Calculated properties

Compound & Symmetry & Case & Functional & Remark & Result & measured \\
\hline
HfSSe & - & two-dimensional structure, +2.4% biaxial strain in its plane & rSCAN & doubtful & ionization energy 6.46 eV & - \\
AlB$_5$N$_3$P$_3$ & P3m1 & - & LDA & - & energy of formation -0.48 eV/atom & - \\
B2 TiFe & - & - & PBEsol & - & volume 12.4 Å³/atom & volume = 13.18 Å³/atom (diffraction) \\
barium cadmium phosphide BaCd$_2$P$_2$ & P$\bar{3}$m1 & +1% biaxial strain in the (11-20) plane, other dimensions held & WC & - & mean electron mass 0.05 m_e & - \\
SnSi$_2$O$_6$ & C2 & - & PW91 & doubtful: it includes the strain energy of another functional's geometry & energy of formation -2.28 eV/atom & - \\
Hf3MoSi4 & Pm & - & r²SCAN & - & net moment 0.09 μB/atom & - \\
yttrium arsenide YAs & Fm$\bar{3}$m & on the lattice of YSb & PBE & without LO-TO splitting & top optical phonon 104 cm-1 & - \\
Ti$_8$Si$_5$Ge$_3$ & Cm & at 2 GPa & PBE & - & longest distance from Ti to its first shell of neighbours 3.288 Å; change in volume -1.507 % & - \\
InBN$_2$ & Pmn2$_1$ & - & r2SCAN+rVV10 & - & mean electron mass 0.33 m_e & - \\
Pt$_3$PdGeSi$_3$ & Pm & -1% biaxial strain in the (100) plane & TPSS & - & density of states within about 0.2 eV of the Fermi level 0.247 states/eV per atom & - \\
W$_2$Mo$_2$S$_7$Se & P3m1 & +1% biaxial strain in the (0001) plane & HSE06@PBE & - & theoretical smallest direct gap 1.482 eV & - \\
Sb2Se2Te & - & sheet & r²SCAN & - & ionization energy 5.66 eV & - \\
indium oxide In$_2$O & Pn$\bar{3}$m & - & r²SCAN & - & density of states within about 0.2 eV of the Fermi level 0.440 states/eV per atom; elastic constant C11 87.08 GPa; elastic constant C12 50.11 GPa; elastic constant C44 -6.93 GPa & - \\
L12 Cu3Ag & Pm-3m & - & PET-OMat-S (machine-learned potential) & - & bulk modulus 123 GPa & - \\
zinc-blende InP & F-43m & -1% biaxial strain in the (001) plane & PET-OMat-S+D3(BJ) (machine-learned potential) & - & energy relative to the unstrained cell 1.375 meV/atom; mean in-plane stress, positive in tension -0.857 GPa & - \\
γ′-Fe$_4$C & Pm$\bar{3}$m & - & LDA & - & net moment 1.59 μB/atom & - \\